Calculated properties

When AgAl (P2₁3) is calculated with DFT (PBEsol), the electronic density of states near the Fermi level (within about 0.2 eV) is 0.214 states/eV per atom. We ran DFT-LDA on Ta₂Se (P4/nmm) and found that its electronic density of states near the Fermi level (within about 0.2 eV) is 0.592 states/eV per atom. When BSi₂As (I-42d) (pressurized to 3 GPa) is calculated with r2SCAN0, the calculated E_gap is 1.4 eV. When NiSnO₂ (P6₃/mmc) is calculated with DFT (PBEsol) (remark: not the ground state; doubtful), the volume per atom is 12 Å^3/atom. When TiMoPtAl (Pmmm) is calculated with EAM (force field) (remark: doubtful: it relaxed to a cell whose proportions differ from the given one's by over 8%), the bulk modulus B is 145 GPa. When SrIr₂In₂ (I4/mmm) is calculated with DFT-LDA, the volume per atom is 22 Å^3/atom. When CGe (Pmm2) is calculated with DFT (r2SCAN), the mass density is 5.732 g/cm3, the mean NN distance is 1.937 Å, the a-axis length is 3.229 Å, the unit cell dimension b is 3.238 Å, the unit-cell parameter c is 9.383 Å and the mean C-site bond distance (CN = 4) is 1.940 Å. We ran MACE-MPA-0 (machine-learned potential) on ordered Ba₀.₅Ca₀.₅Se (P6₃/mmc) and found that its volume per atom is 32 Å^3/atom. When Mo₂GaC (R3m) is calculated with PBEsol+DMFT, the max. long-lived d moment (PM state) is 0.088 μ_B, the largest unscreened (instantaneous) d-shell local moment is 1.750 μ_B and the m*/m_band is 1.105. We ran SevenNet-l3i5 (machine-learned potential) on Y₂InO (R-3m) and found that its lowest zone-center optical phonon frequency (negative if imaginary) is -129.3 cm⁻¹. When kesterite copper cadmium germanium sulfide (I-4) is calculated with DFT (PBEsol), the volume per atom is 19 Å^3/atom. As measured, Cu2CdGeS4 (Pmn21) has a volume of 19.85 Å³/atom (diffraction). When ordered FeSn₀.₅Ge₀.₅ (Fm-3m) is calculated with PBEsol+DMFT, the max. long-lived d moment (PM state) is 0.353 μ_B, the largest unscreened (instantaneous) d-shell local moment is 1.735 μ_B and the m*/m_band is 1.605. We ran DFT (PBEsol) on Ti₂V₂Ru (R-3m) and found that its electronic density of states near the Fermi level (within about 0.2 eV) is 1.237 states/eV per atom, its Hill shear modulus is 53.73 GPa, its VRH Young's modulus is 146.6 GPa, its stiffness matrix element C11 is 250.8 GPa, its stiffness matrix element C12 is 127.5 GPa and its stiffness matrix element C13 is 146.9 GPa. When Cs2MgI4 (I4/mmm) is calculated with DFT (PBEsol), the calculated E_gap is 2.7 eV. When Ti₂In₂N (R-3m) is calculated with DFT (PBEsol), the ΔHf is -0.9 eV/atom. We ran DFT-LDA on Pb₂ZnSnTe₄ (R-3m) and found that its bulk modulus B is 52 GPa. We ran DFT (r2SCAN) on AuGeAs (R3m) (on the lattice of AuSiAs) and found that its mean NN distance is 2.373 Å and its mean Ge-site bond distance (CN = 4) is 2.382 Å. When Sr2Mg2HfScPd4 (C222) is calculated with HISS+SOC, the volume per atom is 23 Å^3/atom. We ran r2SCAN+D4 on ordered Bi₂S₀.₅Se₁.₅Te (R3m) (remark: doubtful: it includes the strain energy of another functional's geometry) and found that its ΔHf is -0.4 eV/atom. When SnSi4C5 (Imm2) is calculated with DFT (r2SCAN), the volume per atom is 11 Å^3/atom. We ran DFT (PBEsol) on strontium tetrasulfide (SrS₄) (P2/m) and found that its volume per atom is 23 Å^3/atom. We ran BLYP on Mo2CuAl (I4/mmm) (on the lattice of V2CuAl) and found that its calculated E_gap is 0.0 eV. We ran DFT (PBEsol) on iron palladium (FePd) (Fddd) and found that its calculated E_gap is 0.0 eV. We ran EAM (force field) on ZrPd (P4/nmm) (remark: doubtful: it relaxed to a cell whose proportions differ from the given one's by over 8%) and found that its bulk modulus B is 142 GPa. When ordered Al₀.₅In₀.₅P₀.₂₅As₀.₂₅Sb₀.₅ (Fmm2) is calculated with PBEsol+D3(BJ) (remark: doubtful: it includes the strain energy of another functional's geometry), the enthalpy of mixing ΔH_mix from the I-42m end members In₄PAsSb₂ and Al₄PAsSb₂ is 6.977 meV atom⁻¹. We ran r2SCAN+D3(BJ) on Nb2RuCu (Cmmm) and found that its volume per atom is 15 Å^3/atom. We ran DFT-LDA on Fe₂CoMn₂Ni (P4mm) (lattice parameters set to Fe₂CoPt₂Ni values) and found that its magnetization M is 2.3 μB/atom. When Ta₆VCr₂Co₃ (Immm) is calculated with DFT (r2SCAN) (remark: doubtful), the magnetization M is 0.2 μB/atom. When MgZn₂SSe₂ (I-4m2) (+3% biaxial strain in (100), no Poisson relaxation) is calculated with PBEsol+D3(BJ), the calculated E_gap is 1.5 eV. We ran hybrid DFT (HSE06) on CdSn2I3Br3 (Cm) and found that its reciprocal of the direction-averaged inverse hole effective mass is 0.700 mₑ. We ran hybrid DFT (HSE06) on RbSnSb (P3m1) and found that its calculated E_gap is 0.5 eV. We ran DFT (PBEsol) on LiBiSSe (R3m) and found that its lowest zone-center optical phonon frequency (negative if imaginary) is 77.05 cm⁻¹.